Crystal & Symmetry & Functional & Remark & Result & experimental value \\
\hline
Co₄CuC₄ & P3̄m1 & r²SCAN & the magnetic order is undecided & highest magnetic moment on any atom 1.97 μB; saturation magnetic polarisation Js 0.94 T; magnitude of the spin polarization at the Fermi level 54 %; energy of the lowest non-ferromagnetic order relative to the ferromagnetic state 0.0 meV per magnetic atom & - \\
Mn₂VI₆ & Pnnm & HSE & - & highest magnetic moment on any atom 4.61 μB; saturation magnetic polarisation Js 0.00 T; energy of the lowest non-ferromagnetic order relative to the ferromagnetic state -10 meV per magnetic atom & - \\
LiSr₃OsO₆ & C2 & r²SCAN & - & highest magnetic moment on any atom 1.39 μB; saturation magnetic polarisation Js 0.00 T; energy of the lowest non-ferromagnetic order relative to the ferromagnetic state -11 meV per magnetic atom & - \\
CrSnSeO₄ & P1 & r²SCAN+U+rVV10 & - & highest magnetic moment on any atom 2.39 μB; saturation magnetic polarisation Js 0.07 T; energy of the lowest non-ferromagnetic order relative to the ferromagnetic state -36 meV per magnetic atom & - \\
BiCoMn2O6 & Pmc21 & r²SCAN+U+rVV10 & the magnetic order is undecided & highest magnetic moment on any atom 3.30 μB; saturation magnetic polarisation Js 0.00 T; magnitude of the spin polarization at the Fermi level 0.00 %; energy of the lowest non-ferromagnetic order relative to the ferromagnetic state -16 meV per magnetic atom & - \\
Sc₂TiSi & Pbcm & r²SCAN & the magnetic order is undecided & highest magnetic moment on any atom 0.72 μB; saturation magnetic polarisation Js 0.02 T; magnitude of the spin polarization at the Fermi level 5 %; energy of the lowest non-ferromagnetic order relative to the ferromagnetic state -4 meV per magnetic atom & - \\
Li₂Ti₅Se₈ & C2/m & r²SCAN & - & highest magnetic moment on any atom 1.08 μB; saturation magnetic polarisation Js 0.00 T; magnitude of the spin polarization at the Fermi level 0.00 %; energy of the lowest non-ferromagnetic order relative to the ferromagnetic state -5.7 meV per magnetic atom & - \\
TiTcO₄ & C2/m & r²SCAN & - & highest magnetic moment on any atom 1.28 μB; saturation magnetic polarisation Js 0.00 T; energy of the lowest non-ferromagnetic order relative to the ferromagnetic state -198 meV per magnetic atom & - \\
FeCoRhSbAs₄ & Cc & r²SCAN+rVV10 & - & highest magnetic moment on any atom 2.38 μB; saturation magnetic polarisation Js 0.00 T; magnitude of the spin polarization at the Fermi level 0.00 %; energy of the lowest non-ferromagnetic order relative to the ferromagnetic state -60 meV per magnetic atom & - \\
Fe₃RhSi₄ & R3 & r²SCAN & the magnetic order is undecided & highest magnetic moment on any atom 1.26 μB; saturation magnetic polarisation Js 0.41 T; magnitude of the spin polarization at the Fermi level 74 %; energy of the lowest non-ferromagnetic order relative to the ferromagnetic state 3 meV per magnetic atom & - \\
Mn₃Al₉Si & P6₃/mmc & r²SCAN & - & highest magnetic moment on any atom 1.95 μB; saturation magnetic polarisation Js 0.33 T; magnitude of the spin polarization at the Fermi level 5 %; energy of the lowest non-ferromagnetic order relative to the ferromagnetic state 7.1 meV per magnetic atom & - \\
SrRu₂O₆ & Pnma & r²SCAN & - & highest magnetic moment on any atom 1.25 μB; saturation magnetic polarisation Js 0.00 T; energy of the lowest non-ferromagnetic order relative to the ferromagnetic state -229 meV per magnetic atom & SrRu2O6 (P-31m): ordered moment = 1.3 μB (for Ru) \\
Ti₂MoAs₅ & P6̄m2 & r²SCAN+rVV10 & the magnetic order is undecided & highest magnetic moment on any atom 0.19 μB; saturation magnetic polarisation Js 0.00 T; magnitude of the spin polarization at the Fermi level 0.00 %; energy of the lowest non-ferromagnetic order relative to the ferromagnetic state -2 meV per magnetic atom & - \\
Cu₃(PO₄)₂ (copper(II) phosphate) & P2₁/c & r²SCAN & - & highest magnetic moment on any atom 0.69 μB; saturation magnetic polarisation Js 0.00 T; energy of the lowest non-ferromagnetic order relative to the ferromagnetic state -16 meV per magnetic atom & Cu3(PO4)2 (P-1): ordered moment = 0.68 μB (for Cu) \\
FePtInO5 & Pbam & r²SCAN+U & - & highest magnetic moment on any atom 3.85 μB; saturation magnetic polarisation Js 0.00 T; energy of the lowest non-ferromagnetic order relative to the ferromagnetic state -17 meV per magnetic atom & - \\
La₃Rh₂Sb₃ & R3̄m & r²SCAN & the magnetic order is undecided & highest magnetic moment on any atom 0.09 μB; saturation magnetic polarisation Js 0.02 T; magnitude of the spin polarization at the Fermi level 28 %; energy of the lowest non-ferromagnetic order relative to the ferromagnetic state 1 meV per magnetic atom & - \\
NbF₄ (niobium tetrafluoride) & I4/mmm & r²SCAN+rVV10 & - & highest magnetic moment on any atom 0.41 μB; saturation magnetic polarisation Js 0.00 T; energy of the lowest non-ferromagnetic order relative to the ferromagnetic state -95.8 meV per magnetic atom & - \\
GdZrO4 & Pbam & r²SCAN+rVV10 & - & highest magnetic moment on any atom 6.87 μB; saturation magnetic polarisation Js 0.00 T; energy of the lowest non-ferromagnetic order relative to the ferromagnetic state -2 meV per magnetic atom & - \\
Mn₂WN₃ & Cm & r²SCAN & - & highest magnetic moment on any atom 3.64 μB; saturation magnetic polarisation Js 0.00 T; energy of the lowest non-ferromagnetic order relative to the ferromagnetic state -284 meV per magnetic atom & - \\
Bi₂RuO₇ & P1̄ & r²SCAN+rVV10 & - & highest magnetic moment on any atom 0.63 μB; saturation magnetic polarisation Js 0.00 T; energy of the lowest non-ferromagnetic order relative to the ferromagnetic state -85 meV per magnetic atom & - \\
Ba2As & I41/amd & r²SCAN & the magnetic order is undecided & highest magnetic moment on any atom 0.06 μB; saturation magnetic polarisation Js 0.06 T; magnitude of the spin polarization at the Fermi level 45 % & - \\
NaNi3O6 & I41/amd & r²SCAN+U+rVV10 & - & highest magnetic moment on any atom 0.96 μB; saturation magnetic polarisation Js 0.00 T; energy of the lowest non-ferromagnetic order relative to the ferromagnetic state -1 meV per magnetic atom & - \\
La2MnRuP2O2 & P-4m2 & r²SCAN & the magnetic order is undecided & highest magnetic moment on any atom 2.86 μB; saturation magnetic polarisation Js 0.18 T; magnitude of the spin polarization at the Fermi level 27 %; energy of the lowest non-ferromagnetic order relative to the ferromagnetic state 0.0 meV per magnetic atom & - \\
Ba₄CoS₅ & P2₁/c & r²SCAN & - & highest magnetic moment on any atom 2.05 μB; saturation magnetic polarisation Js 0.00 T; energy of the lowest non-ferromagnetic order relative to the ferromagnetic state -185 meV per magnetic atom & - \\